Simulation summary

r²SCAN+U+rVV10 run on trigonal MgTiSeCl3 (P3m1, trigonal) finished: formation energy from the elements = -1.82 eV atom⁻¹
PBE run on NaMn3O6 (P1) finished: calculated bandgap = 0.58 eV
r²SCAN+rVV10 run on triclinic KGaSn2Se6 (P1, triclinic) finished: volume = 29.7 Å³ per atom
PBE run on Cr3Si-type Nb3Al finished: D_calc = 7.24 g cm⁻³, decomposition energy (negative if stable) = 37 meV/atom, E_coh = 6.28 eV atom⁻¹, density of states at the Fermi energy = 1.75 per eV per atom; vs experimental value: density = 7.3 g/cm³ (A15)
r2SCAN run on norsethite BaMg(CO3)2 (R-3c, rhombohedral) finished: volume = 12.2 Å³ per atom; vs experimental value: BaMg(CO3)2 (R32): volume = 12.19 Å³/atom (diffraction)
diffusion Monte Carlo on cohesion (with LDA's fixed nodes) run on monoclinic ZrS3 (P2_1/m, monoclinic) finished: E_coh (DMC) = 5.18 eV atom⁻¹
r2SCAN run on monoclinic KIrCl2F4 (C2/c, monoclinic) finished: net magnetic moment μ = 0.00 Bohr magnetons per atom
PBE run on tetragonal Ba2Mn3CuSb4 (I-42d, tetragonal) finished: D_calc = 6.19 g cm⁻³, decomposition energy (negative if stable) = 60 meV/atom, E_coh = 3.37 eV atom⁻¹, density of states at the Fermi energy = 0.37 per eV per atom
r2SCAN run on BaZnSi (I41md) finished: formation energy from the elements = -0.38 eV atom⁻¹
HSE06 run on elpasolite Cs2NaLuF6 finished: calculated bandgap = 9.17 eV
r²SCAN+D4 run on rhombohedral SbF3 (R3m, rhombohedral) finished: volume = 16.4 Å³ per atom; vs experimental value: SbF3 (Ama2): volume = 16.76 Å³/atom (diffraction)
r2SCAN run on hexagonal KAuSb (P6_3/mmc, hexagonal) finished: B0 = 33 GPa
r²SCAN+rVV10 run on TlBC4N4 (I41/a) finished: D_calc = 3.14 g cm⁻³, decomposition energy (negative if stable) = 510 meV/atom, E_coh = 5.65 eV atom⁻¹; vs experimental value: density = 2.895 g/cm³ (tetragonal, calculated from X-ray cell)
GW (G0W0@HSE06) run on monoclinic Rb3ZnP2H (Cm, monoclinic), start: HSE06 finished: calculated bandgap = 2.80 eV
optB86b-vdW run on TmTe3 (Cmcm) finished: D_calc = 7.82 g cm⁻³, decomposition energy (negative if stable) = -19 meV/atom, density of states at the Fermi energy = 0.25 per eV per atom
r²SCAN+rVV10 run on RbCuBr3 (Pm-3m) finished: D_calc = 4.86 g cm⁻³, decomposition energy (negative if stable) = 10 meV/atom, E_coh = 2.94 eV atom⁻¹, density of states at the Fermi energy = 0.31 per eV per atom